1. YbAs (Fm3̄m): revTPSS elastic constant C33 166 GPa, elastic constant C44 18.3 GPa, elastic constant C66 18.3 GPa [observed: C44 47 GPa (NaCl structure, single crystal, Brillouin scattering)]
2. 2H-MoSe₂ (P6₃/mmc): r²SCANh elastic constant C33 20.2 GPa, elastic constant C44 7.8 GPa, elastic constant C66 68.1 GPa [observed: C33 54.9 GPa (femtosecond pump-probe), C44 18.8 GPa (single crystal, micro-Brillouin light scattering), C66 71 GPa (single crystal, micro-Brillouin light scattering)]
3. 2H-AlN: rev-vdW-DF2 elastic constant C33 361 GPa, elastic constant C44 113 GPa, elastic constant C66 125 GPa [observed: C33 389 GPa (wurtzite, 298 K), C44 118 GPa, C66 135 GPa (wurtzite, 300 K, from (C11-C12)/2)]
4. rock-salt TiC (Fm3̄m): vdW-DF2 elastic constant C33 440 GPa, elastic constant C44 163 GPa, elastic constant C66 163 GPa [observed: C44 178 GPa (single crystal, 298 K)]
5. garnet-type Co₃Al₂Si₃O₁₂: DFT-PBEsol elastic constant C33 298 GPa, elastic constant C44 83.9 GPa, elastic constant C66 83.9 GPa
6. CrOCl (Pmmn): r²SCANh elastic constant C33 14.9 GPa, elastic constant C44 5.6 GPa, elastic constant C66 62.5 GPa
7. cubic BaZrO₃: optB88-vdW elastic constant C33 308 GPa, elastic constant C44 86.6 GPa, elastic constant C66 86.6 GPa
8. TbPO₄ (I4₁/amd): DFT-PBE elastic constant C33 348 GPa, elastic constant C44 67.1 GPa, elastic constant C66 16.9 GPa
9. YCrO₄ (I4₁/amd): r²SCANh elastic constant C33 332 GPa, elastic constant C44 53.0 GPa, elastic constant C66 16.9 GPa
10. SrIn₂As₂ (P6₃/mmc): MS2 elastic constant C33 92.1 GPa, elastic constant C44 29.0 GPa, elastic constant C66 33.4 GPa
11. RuB2-type OsB₂: HSE06+D3 elastic constant C33 880 GPa, elastic constant C44 244 GPa, elastic constant C66 226 GPa
12. InNbO₄ (P2/c): DFT-PBE elastic constant C33 264 GPa, elastic constant C44 63.8 GPa, elastic constant C66 45.1 GPa
13. O3-LiCoO₂: B3LYP elastic constant C33 242 GPa, elastic constant C44 51.9 GPa, elastic constant C66 149 GPa
14. wulfenite (PbMoO₄): r²SCAN+rVV10 elastic constant C33 104 GPa, elastic constant C44 28.5 GPa, elastic constant C66 43.9 GPa [observed: C33 92 GPa (ultrasound velocities), C44 26.4 GPa (wulfenite, single crystal, 298 K), C66 35.4 GPa (wulfenite, single crystal, 298 K)]
15. sillenite-type Bi₁₂GeO₂₀: HSE06+D3 elastic constant C33 145 GPa, elastic constant C44 29.9 GPa, elastic constant C66 29.9 GPa [observed: C44 25.5 GPa (single crystal, constant electric field)]
16. rutile SnO₂: HSEsol elastic constant C33 473 GPa, elastic constant C44 105 GPa, elastic constant C66 216 GPa [observed: C33 449.6 GPa (single crystal), C44 103.1 GPa (cassiterite (rutile structure), 298 K), C66 207.4 GPa (cassiterite (rutile structure), 298 K)]
17. L12 Cu₃Au (Pm3̄m): DFT-PBEsol elastic constant C33 215 GPa, elastic constant C44 80.9 GPa, elastic constant C66 80.9 GPa [observed: C44 66.3 GPa (fcc, single crystal, ordered)]
18. ZnTe (F4̄3m): SCAN elastic constant C33 71.6 GPa, elastic constant C44 33.5 GPa, elastic constant C66 33.5 GPa [observed: C44 31.15 GPa (cubic, single crystal, 298 K)]
19. CsCl-type TiFe: revTPSS elastic constant C33 427 GPa, elastic constant C44 93.4 GPa, elastic constant C66 93.4 GPa [observed: C44 74.9 GPa (B2 (CsCl type), ultrasonic resonance and velocity)]
20. spinel FeV₂O₄: RPBE elastic constant C33 205 GPa, elastic constant C44 48.6 GPa, elastic constant C66 48.6 GPa
21. Ca2MgSi2O7 (P-421m): r²SCAN+D3 elastic constant C33 169 GPa, elastic constant C44 31.3 GPa, elastic constant C66 64.0 GPa [observed: C33 151 GPa (295 K, piezoelectric resonance), C44 30 GPa (295 K, piezoelectric resonance), C66 54 GPa (295 K, piezoelectric resonance)]
22. szomolnokite (FeSO₄·H₂O): DFT (LDA) elastic constant C33 78.5 GPa, elastic constant C44 29.9 GPa, elastic constant C66 24.0 GPa
23. beta-Ga2O3 (C2/m): DFT-HSE06 elastic constant C33 358 GPa, elastic constant C44 51.5 GPa, elastic constant C66 99.5 GPa
24. Hf2SnC MAX phase (P63/mmc): B3LYP elastic constant C33 243 GPa, elastic constant C44 79.9 GPa, elastic constant C66 74.7 GPa
25. matlockite-type SrClF (P4/nmm): revPBE elastic constant C33 50.2 GPa, elastic constant C44 19.9 GPa, elastic constant C66 21.6 GPa [observed: C33 76.8 GPa (ultrasonic and Brillouin scattering), C44 28.7 GPa (ultrasonic and Brillouin scattering), C66 31.5 GPa (ultrasonic and Brillouin scattering)]
26. dimorphite (As₄S₃): optB88-vdW elastic constant C33 14.5 GPa, elastic constant C44 7.2 GPa, elastic constant C66 7.0 GPa
27. benitoite (BaTiSi₃O₉): PBE0 elastic constant C33 228 GPa, elastic constant C44 60.3 GPa, elastic constant C66 64.2 GPa
28. CeRhAs (Pnma): revPBE+D3 elastic constant C33 231 GPa, elastic constant C44 61.4 GPa, elastic constant C66 52.5 GPa
29. monoclinic Cu₂GeS₃ (Cc): optB86b-vdW elastic constant C33 131 GPa, elastic constant C44 26.8 GPa, elastic constant C66 37.6 GPa
30. cubic perovskite KNbO₃: optB88-vdW elastic constant C33 399 GPa, elastic constant C44 94.6 GPa, elastic constant C66 94.6 GPa [observed: C44 90 GPa (cubic, high-temperature cubic phase)]
31. ZrW₂O₈ (P2₁3): optB86b-vdW elastic constant C33 145 GPa, elastic constant C44 25.0 GPa, elastic constant C66 25.0 GPa [observed: C44 27.4 GPa (alpha, cubic, 300 K, resonant ultrasound)]
32. xenotime-type LuPO₄: SCAN elastic constant C33 417 GPa, elastic constant C44 87.4 GPa, elastic constant C66 23.4 GPa [observed: C33 382 GPa (Brillouin scattering), C44 84.6 GPa (Brillouin scattering), C66 21.7 GPa (Brillouin scattering)]